Calculated properties

[HSE06+D3] C8H8Br4 in P21/c: volume = 14 Å³ per atom [measured: volume 13.40 Å³/atom (173 K, diffraction)]
[PBEsol] Mo11Cr in Cmmm, No. 65, on the lattice of V11Cr: calculated band gap = 0.0 eV